DFT results

CHGNet 0.3.0 (machine-learned potential) predicts that Y2ZnIn (Fm-3m, no. 225) (biaxially strained by +1.5% in the (110) plane, cell otherwise fixed) has an energy difference ΔE with respect to the unstrained lattice of 3.809 meV atom⁻¹ and a mean in-plane stress σ∥ (positive = tensile) of 1.517 GPa. PET-OMAD-S (machine-learned potential) gives HfGe (Fm-3m) a νH of 0.286, a polycrystalline longitudinal elastic wave velocity vl of 4.327 km/s, a polycrystalline transverse sound velocity of 2.371 km/s and an elastic-constant Debye temperature TD of 293.4 K. PET-OMAD-S (machine-learned potential) predicts that Ba4SbSe2Br (I4/mmm, no. 139) has an E_form of -1.76 eV per atom. rVV10 gives GeBi4Te7 (P-3m1, no. 164) ([1-100]–[0001] shear strain: +1.5%) (remark: without LO-TO splitting) a highest optical phonon frequency at Γ of 139 cm⁻¹. PBEsol gives TiAg3 (P63/mmc, no. 194) (biaxially strained by +2% in the (0001) plane, cell otherwise fixed) an avg. NN distance rNN of 2.859 Å, a shortest Ag–neighbor distance in the first coordination shell of 2.859 Å and a longest Ag bond length in the first coordination shell of 2.965 Å. r2SCAN gives SrPt4O8 (R-3m, no. 166) (remark: without LO-TO splitting) a highest optical phonon frequency at Γ of 543 cm⁻¹. r²SCAN0 gives CaHe2TiF6 (Fm-3m) a theoretical direct band gap of 8.239 eV. BLYP predicts that ordered Cd0.75Zn0.25S (R3m, no. 160) (remark: doubtful: it includes the strain energy of another functional's geometry) has an E_form of -0.68 eV per atom. rVV10 gives ordered SnSSe0.5Te0.5 (P3m1, no. 156) (ε_[1-100] = -1%, uniaxial) a lowest optical phonon frequency at Γ (imaginary shown as negative) of 23.91 cm⁻¹. HSEsol+SOC predicts that Cs3TeO4F (P-43m, no. 215) has a theoretical direct band gap of 4.957 eV. HSE06 gives CdZn3S4 (P3m1) a theoretical direct band gap of 2.711 eV. In experiments on Cd0.25Zn0.75S (alloy, P63mc), the band gap is 3.2 eV (film, optical absorption). MACE-MPA-0 (machine-learned potential) gives Sc2IrPd (P4/mmm, no. 123) a lowest optical phonon frequency at Γ (imaginary shown as negative) of 88.53 cm⁻¹. r2SCAN gives PdMn8 (I4/mmm) a theoretical bandgap of 0.00 eV. TASK predicts that CdHg2Zn3Te6 (Pmm2) has an electron band mass of 0.10 mₑ. HSE06+D3(BJ) gives SnTiSSe3 (P3m1) a theoretical bandgap of 0.46 eV. LDA gives MnFeAl2 (P4/mmm, no. 123) (remark: without LO-TO splitting) a highest optical phonon frequency at Γ of 362 cm⁻¹. WC gives Pd3Al (P4/mbm, no. 127) a DOS within ~0.4 eV of EF of 0.603 states/eV per atom. r2SCAN predicts that Pt3Sn4 (C2/m, no. 12) has an avg. distance from Pt to its 8 NNs of 2.810 Å. PBEsol gives CuAlC4N4 (P-43m) an atomic volume of 19.6 Å3/atom. PET-OMat-S (machine-learned potential) predicts that GaAl6BN8 (P-4m2, no. 115) (ε_biax = +2% in the (001) plane) has an average lattice thermal conductivity at 300 K of 42.53 W/m·K, a basal-plane (⊥ c) lattice thermal conductivity at T = 300 K of 44.04 W/m·K, a κL,c(300 K) of 39.51 W/m·K and a directionally averaged lattice thermal conductivity at 300 K without isotope scattering of 43.34 W/m·K. HSE06 gives ZnInAsSe (R3m, no. 160) (remark: without LO-TO splitting) a highest optical phonon frequency at Γ of 235 cm⁻¹. DD-r²SCANH predicts that MgHgZn2Te4 (P-4m2) (on the lattice of CdHgZn2Te4) has a theoretical bandgap of 1.81 eV. HSE06 predicts that ordered In0.5Al0.5P0.5Sb0.5 (P2221, no. 17) (in the InAlAsSb lattice) has a theoretical direct band gap of 0.802 eV. MACE-MPA-0 (machine-learned potential) predicts that RbScC2S6 (R-3, no. 148) (remark: doubtful: it relaxed to a cell whose proportions differ from the given one's by over 8%) has a Hill-averaged shear modulus GH of 7.05 GPa, an E_VRH of 19.43 GPa, a C11 of 36.84 GPa, a C12 of 21.70 GPa, a C13 of 19.96 GPa and a C33 of 43.03 GPa.